DFT results

- Ba2Cd2BiAsF2 (P21/m, #11), 2 + 2 superlattice: PET-MAD-S 1.6 (machine-learned potential) compression modulus 41 GPa
- In2Al4As4BiP (P3m1, #156), 1 + 1 superlattice: PET-OMat-S (machine-learned potential) compression modulus 56 GPa
- TiNbRu4Al2 (P4/mmm, #123), 1 + 1 superlattice: SevenNet-0 (machine-learned potential) compression modulus 215 GPa
- BAlSbAs (Pm, #6), 1 + 1 superlattice: PET-OMat-S (machine-learned potential) compression modulus 68 GPa
- CsSnCl2Br perovskite (P4/mmm, #123): PET-OMat-S (machine-learned potential) compression modulus 21 GPa
- Al2LaYO6 (R-3, #148), 2 + 2 superlattice: MACE-MPA-0 (machine-learned potential) compression modulus 188 GPa
- Mg2AuAgZnCd (P-6m2, #187), 1 + 1 superlattice: MACE-MPA-0 (machine-learned potential) compression modulus 65 GPa
- BaAgBi (P63/mmc): r²SCAN compression modulus 39 GPa
- V6NiSi (Pm-3, #200), 1 + 1 superlattice: MACE-MPA-0 (machine-learned potential) compression modulus 164 GPa
- PdPtGeSi (Pm, #6), 1 + 1 superlattice: PET-OMAD-S (machine-learned potential) compression modulus 157 GPa
- BaSrCl4 (P4/mmm, #123), 1 + 1 superlattice: GGA-PBE compression modulus 32 GPa
- Nb4AlGaC2 (P-6m2, #187), 1 + 1 superlattice: PET-OMat-S (machine-learned potential) compression modulus 167 GPa
- Zn4TeSeS2 (P-4m2), 1 + 1 superlattice: PET-OMAD-S+D3(BJ) (machine-learned potential) compression modulus 70 GPa
- Fe2PtB3 (Cmcm): MACE-MPA-0 (machine-learned potential) (remark: not the ground state; doubtful: it relaxed to a cell whose proportions differ from the given one's by over 8%) compression modulus 241 GPa
- 1T-HfSe2 (P-3m1, #164): PBE+D3(BJ) compression modulus 38 GPa
- HfTiH4 (P4/mmm), 1 + 1 superlattice: MACE-MPA-0 (machine-learned potential) (remark: doubtful: it relaxed to a cell whose proportions differ from the given one's by over 8%) compression modulus 166 GPa
- BaAuBi (P63/mmc): RPBE compression modulus 37 GPa
- SrH2 (Fm-3m, #225): PBE+D3(BJ) compression modulus 37 GPa; vs experimental value: SrH2 (P63/mmc): bulk modulus = 42.4 GPa (extrapolated to zero pressure from above about 7 GPa, at room temperature, by x-ray diffraction under compression, on a powder)
- TaNbCN (P3m1, #156), 2 + 2 superlattice: SevenNet-0 (machine-learned potential) compression modulus 273 GPa
- Sc4AlGaN6 (P4/mmm), 1 + 1 superlattice: SevenNet-0 (machine-learned potential) compression modulus 236 GPa
- Co6NiPd (Pmm2), 1 + 1 superlattice: EAM (force field) compression modulus 180 GPa
- W2HfTiO8 (Pmma), 2 + 2 superlattice: PET-OMAD-S (machine-learned potential) compression modulus 233 GPa
- MoWSi2C4 (P3m1, #156), 1 + 1 superlattice: MACE-MPA-0 (machine-learned potential) compression modulus 176 GPa
- Pd2SnPtTe4 (P-1, #2), 2 + 2 superlattice: PET-OMAD-S (machine-learned potential) compression modulus 58 GPa